Calculated properties

With DFT (PBEsol), we obtain for the (100) surface of TaNbCN in Imm2 (4.5 Å thick film) a theoretical Eg of 0.00 eV. With SCAN, we obtain for HfSc5FeSb2 in Amm2 a theoretical Eg of 0.00 eV. With HSEsol, we obtain for a sheet of WMoTe4 in Cm (2 layers) a theoretical Eg of 1.38 eV. Calculations on a (001) film of HfNi (about 10 Å thick, with Zr for the outermost Hf) with PBE+SOC yield a theoretical Eg of 0.00 eV. With optB88-vdW, we obtain for Ti3MoN2 in Imm2 a theoretical Eg of 0.00 eV. Calculations on the (11-20) surface of PdFe in R-3m (6.8 Å thick film) with DFT (PBE) yield a theoretical Eg of 0.00 eV. Calculations on the (001) surface of rock-salt yttrium bismuthide (15.8 Å thick film) with r2SCAN+rVV10 yield a theoretical Eg of 0.00 eV. In the lab, bulk YBi (Fm-3m) shows a band gap of 0 eV (metallic, no gap). Calculations on SnO2 in P3121 with DFT (PBEsol) yield a theoretical Eg of 1.79 eV. Experiment gives SnO2 (phase not stated) a band gap of 3.6 eV (macroscopic bulk). With DFT-LDA, we obtain for In3Sn in Fm-3m a theoretical Eg of 0.00 eV. As measured, In3Sn (I4/mmm) has a band gap of 0 eV (a metal, no gap). With DFT (PBEsol), we obtain for the (0001) surface of In3Sr in P63/mmc (7.5 Å thick film) a theoretical Eg of 0.00 eV. With DFT (PBE), we obtain for YHfZr2 in Pmm2 a theoretical Eg of 0.00 eV. With vdW-DF-C09, we obtain for Ti4W2NbMoSi8 in Amm2 a theoretical Eg of 0.00 eV. Calculations on GaAs (gallium arsenide) with HSE06 hybrid DFT yield a theoretical Eg of 1.02 eV. In the lab, it shows a band gap of 1.43 eV (zincblende). Calculations on ZrTi3S2O6 in C2/m with r2SCAN0 yield a theoretical Eg of 1.98 eV. With HSE03, we obtain for the (11-20) surface of Cd2PCl in P3m1 (4.3 Å film) a theoretical Eg of 2.49 eV. With HSE06 hybrid DFT, we obtain for ScSbGe2Se5 in P3m1 a theoretical Eg of 0.99 eV. With BLYP, we obtain for the (001) surface of ReSTe in F-43m (15.3 Å thick film) a theoretical Eg of 0.00 eV. With HSE06@PBE, we obtain for the (11-20) surface of ordered Ga0.5Al0.5N in P3m1 (9.4 Å thick film) a theoretical Eg of 3.62 eV. Calculations on ordered AlAs0.5Sb0.5 in R3m with DFT (PBEsol) yield a theoretical Eg of 0.41 eV. With PBEsol+D3, we obtain for a two-dimensional crystal of antimonselite (antimony selenide) (1-layer) a theoretical Eg of 0.79 eV. Measurements on bulk Sb2Se3 (Pnma) find a band gap of 1.2 eV (300 K). Calculations on BiSbSeTe2 in R3m with r2SCAN+D4 yield a theoretical Eg of 0.17 eV. Calculations on the (100) surface of MgHg2Te3 in I-4m2 (9.2 Å thick film) with HSE06@PBE yield a theoretical Eg of 1.66 eV. With DFT (PBE), we obtain for Mg5Al2 in C2/m a theoretical Eg of 0.00 eV. With HSE06 hybrid DFT, we obtain for the (101) surface of ZrO2 in P42/nmc (11.8 Å film) a theoretical Eg of 5.29 eV. In the lab, bulk ZrO2 (tetragonal, P42/nmc) shows a band gap of 5.8 eV.